Simulation summary

At the r²SCAN level, ZnCd2PbSe4 [Pm] shows an average volume per atom of 28.5 A^3/atom.
At the SCAN level, PbSrBa2S4 [P2/m] shows an average volume per atom of 30.0 A^3/atom.
According to AM05, AuRb4Cl3 [Pm-3m] has an average volume per atom of 38.6 A^3/atom.
At the r²SCAN level, Ca9Te2Se [C2/m] shows an average volume per atom of 38.9 A^3/atom.
Experiment gives CoSbS (Pmn21) a volume of 17.15 Å³/atom (diffraction). At the GAM level, costibite CoSbS [Pmn21] shows an average volume per atom of 17.5 A^3/atom.
At the PET-OMat-S (machine-learned potential) level, NiLiO2 [P21/c] shows an average volume per atom of 8.6 A^3/atom.
At the LDA level, CdMg2O3 [P-3m1] (-0.8% biaxial strain in the (10-10) plane) shows an average volume per atom of 10.2 A^3/atom.
At the r2SCAN+rVV10 level, Ta2NiAl3 [P63/mmc] shows an average volume per atom of 14.5 A^3/atom.
According to r²SCAN, IrRh2V [P4/mmm] has an average volume per atom of 13.6 A^3/atom.
Measurements on LiRbF2 (C2/c) find a volume of 15.92 Å³/atom (diffraction). According to HSE, LiRbF2 [Cmcm] has an average volume per atom of 15.5 A^3/atom.
According to LDA, GaIn3Te2Se2 [Cm] has an average volume per atom of 30.5 A^3/atom.
At the HSE level, RhHfBaP2 [F222] shows an average volume per atom of 21.9 A^3/atom.